Simulation summary

C4H18B2P2 in P2_1/c, #14 was studied in r²SCAN+rVV10, where its volume equals 9 Å^3/atom. In experiments on it, the volume is 9.72 Å³/atom (diffraction).